First-principles data

AlTi4N3 (P63/mmc) by LAK => formation energy from the elements -1.52 eV/atom
chalcopyrite CuGaSe2 by MS2 => computed E_g (direct) 0.38 eV [measured: band gap 1.7 eV (experimental value quoted from Samanta)]
hexagonal K3SmGa3B12S12I (#182) by r2SCAN meta-GGA => formation energy from the elements -0.94 eV/atom
hexagonal Mo5Ge3 (#193) by HSE06+D3 (remark: in its own antiferromagnetic order) => net magnetization 0.00 μB per atom
orthorhombic CsGdCdSe3 (#63) by r2SCAN+rVV10 => formation energy from the elements -1.59 eV/atom
cubic RbBH4 (#216) by DFT-LDA => rigidity modulus μ of the isotropic aggregate 10.2 GPa, Young's modulus of a randomly oriented polycrystal 26.0 GPa, aggregate Poisson's ratio 0.275, C11 48.3 GPa, C12 4.7 GPa, C13 4.7 GPa
3C-SiC (#216) by LAK => longitudinal wave velocity v_l 12.5 km s⁻¹, transverse sound velocity 8.12 km s⁻¹, Debye temperature T_D 1205 K [measured: longitudinal speed of sound 11.2 km/s (cubic), Debye temperature 1200 K (3C, 300 K); SiC (phase not stated): transverse speed of sound 7220 m/s, or 7.22 km/s (ceramic, sintered, high density plate, ultrasound)]
orthorhombic GdFeO3 by RPBE => rigidity modulus μ of the isotropic aggregate 64.9 GPa, Young's modulus of a randomly oriented polycrystal 170 GPa, aggregate Poisson's ratio 0.312, C11 236 GPa, C12 122 GPa, C13 110 GPa
YbCd6 (I23) by r2SCANh => formation energy from the elements -0.23 eV/atom
CsCl-type CsBr (#221) by PET-MAD, harmonic, on a structure that the potential relaxed and DFT didn't (remark: without LO-TO splitting) => ω_max(Γ) 71 cm⁻¹ [measured: highest zone-centre phonon 76.39 cm⁻¹ (measured phonon dispersion)]
BaSnS2 (P21/c) by r2SCANh => computed band gap E_g 2.45 eV [measured: band gap 2.4 eV (monoclinic)]
Tl4Ta2S11 (P-1) by B3LYP => lattice constant a 8.500 Å, b-axis lattice constant 9.588 Å, c 13.831 Å, α 71.79 deg, β 88.62 deg, interaxial angle gamma 83.82 deg
orthorhombic YF3 (#62) by r2SCAN meta-GGA => lattice constant a 6.373 Å, b-axis lattice constant 6.860 Å, c 4.377 Å [measured: a = 6.367, b = 6.858, c = 4.393 Å (orthorhombic beta-YF3 type, 293 K, Pnma setting, X-ray diffraction, on the paper's own axes)]
matlockite-type BaClF by BLYP => C33 51.9 GPa, C44 16.7 GPa, C66 18.2 GPa [measured: C33 65.6 GPa (sound velocities), C44 20.4 GPa (sound velocities), C66 23.8 GPa (sound velocities)]
trigonal Rb2ZrF6 (#164) by r2SCANh => lattice constant a 6.122 Å, c 4.760 Å [measured: a = 6.16, c = 4.82 Å (diffraction)]
fcc Ca by vdW-DF-cx => longitudinal wave velocity v_l 4.14 km s⁻¹, transverse sound velocity 2.23 km s⁻¹, Debye temperature T_D 209 K [measured: longitudinal speed of sound 4180 m/s, or 4.18 km/s (α (Cu type, fcc)), transverse speed of sound 2.49 km/s, Debye temperature 229 K (compiled low-temperature limit)]
cotunnite-type SrH2 (Pnma) by optB86b-vdW => lattice constant a 6.299 Å, b-axis lattice constant 3.825 Å, c 7.265 Å [measured: a = 6.382, b = 3.874, c = 7.322 Å (powder X-ray diffraction, on the paper's own axes)]
Si by PBE0 => lattice constant a 5.439 Å [measured: a = 5.43 Å (face-centred cubic)]
brown phase BaNd2CuO5 by HSEsol => volume per atom 14.1 A^3/atom [measured: volume 14.52 Å³/atom (diffraction)]
cubic RbCaF3 (#221) by r2SCAN0 => lattice constant a 4.434 Å [measured: a = 4.452 Å (cubic perovskite, X-ray powder diffraction)]
Ba2GdInTe5 (Cmc21) by r2SCANh => lattice constant a 4.577 Å, b-axis lattice constant 20.571 Å, c 14.288 Å [measured: a = 4.501, b = 20.064, c = 14.078 Å (153 K, diffraction, on the paper's own axes)]
tetragonal BiOBr (P4/nmm) by MS2 => lattice constant a 3.909 Å, c 8.628 Å [measured: a = 3.926, c = 8.103 Å (PbFCl type, 298 K)]
NaFeO2 (Pna21) by r2SCAN+D3 (remark: in its own antiferromagnetic order) => net magnetization 0.00 μB per atom [measured: NaFeO2 (R-3m): saturation moment per atom 1.25 μB (in a saturating field, pulsed-field magnetization to 25 T)]
cubic RhSb3 (#204) by r2SCAN-L => formation energy from the elements -0.38 eV/atom [measured: formation enthalpy -135.2 kJ/mol, or -0.3503 eV/atom (powder, high-temperature direct synthesis calorimetry)]